DFT results

Sr2RhH5 (No. 107)
functional: DFT (PBEsol)
volume: 13.4 Å³ per atom

BaCaHf2O6 (No. 225)
functional: DFT (r2SCAN)
volume: 14.1 Å³ per atom

Sc4FeCu3 (No. 47)
functional: DFT (PBEsol)
volume: 16.0 Å³ per atom

Al2BiSbO8 (No. 71)
functional: DFT (r2SCAN)
volume: 10.7 Å³ per atom

SrBi4O6Br2 (No. 139)
functional: HSE06+D3(BJ)
volume: 18.1 Å³ per atom

Hg7O3Cl2 (Pbcm)
functional: CHGNet 0.3.0 (machine-learned potential)
volume: 25.5 Å³ per atom
expt.: volume 22.02 Å³/atom (diffraction)

Si4CSn3 (No. 25), (001) plane strained biaxially by -1%
functional: GFN1-xTB (tight binding)
volume: 21.2 Å³ per atom

SrPb5Te6 (No. 12), (001) plane strained biaxially by -3%
functional: MACE-MPA-0 (machine-learned potential)
volume: 34.9 Å³ per atom

LaFeO3 (No. 74)
functional: DFT (r2SCAN)
volume: 12.1 Å³ per atom
expt.: LaFeO3 (Pnma): volume 12.14 Å³/atom (275 K, diffraction)

Y2VNiO6 (R-3)
functional: DFT (r2SCAN)
remark: doubtful
volume: 11.0 Å³ per atom

Mo3S4Te2 (No. 156)
functional: r2SCAN+D3(BJ)
volume: 20.7 Å³ per atom

LuBiC3N6 (R3), +1% biaxial strain in the (0001) plane
functional: DFT (r2SCAN)
volume: 16.5 Å³ per atom

Mg4CuO5 (No. 87)
functional: DFT (PBEsol)
remark: doubtful
volume: 9.3 Å³ per atom

Ni2Al (No. 62)
functional: EAM (force field)
remark: doubtful: it relaxed to a cell whose proportions differ from the given one's by over 8%
volume: 12.6 Å³ per atom

In2Ga3P4Sb (No. 160)
functional: DFT (r2SCAN)
volume: 24.1 Å³ per atom

TiCoSi (Pnma), +1% uniaxial strain along [100]
functional: DFT (PBEsol)
volume: 12.7 Å³ per atom

Zr2TiBi (No. 63), uniaxial [001] strain of -1.5%
functional: PET-OMat-S (machine-learned potential)
remark: doubtful: it relaxed to a cell whose proportions differ from the given one's by over 8%
volume: 23.1 Å³ per atom

Co3FeNi4 (No. 8)
functional: EAM (force field)
volume: 11.1 Å³ per atom

9R Li (No. 166)
functional: DFT-LDA
volume: 18.8 Å³ per atom
expt.: volume 21.06 Å³/atom (20 K, diffraction)

C9Fe3O9Te2 (No. 2), at a pressure of 0.5 GPa
functional: r2SCAN+rVV10
volume: 15.7 Å³ per atom
expt.: C9Fe3O9Te2 (P-1) at ambient pressure: volume 17.23 Å³/atom (diffraction)

PtCo3Ni (No. 160)
functional: HSEsol
remark: doubtful: the cell isn't fully relaxed
volume: 12.3 Å³ per atom

Hf2Mn3Ga (R-3m), at 5 GPa
functional: PET-OMAD-S (machine-learned potential)
volume: 13.7 Å³ per atom

Al3Ga3N5As (No. 156)
functional: DFT (PBEsol)
volume: 12.8 Å³ per atom

InLiO (No. 47), at a pressure of 2.5 GPa
functional: DFT (r2SCAN)
volume: 12.9 Å³ per atom

Ni2Ge (No. 194)
functional: DFT (r2SCAN)
volume: 11.5 Å³ per atom

PbSnS2 (No. 38)
functional: r2SCAN+rVV10
volume: 24.8 Å³ per atom

Sn3Ge5Se8 (No. 1)
functional: rev-vdW-DF2
volume: 25.1 Å³ per atom

Be8CoIrAl2 (P-4m2)
functional: PET-OMAD-S (machine-learned potential)
volume: 9.1 Å³ per atom

K4NiO4 (No. 12), moments aligned ferromagnetically
functional: DFT (r2SCAN)
volume: 17.5 Å³ per atom

CsRbF4 (P4/mmm)
functional: DFT (r2SCAN)
volume: 20.0 Å³ per atom

ZrPdAuIn (No. 216), (111) plane strained biaxially by -1%
functional: DFT (r2SCAN)
volume: 18.4 Å³ per atom

CoPdS2 (P-6m2)
functional: MACE-MPA-0 (machine-learned potential)
volume: 15.2 Å³ per atom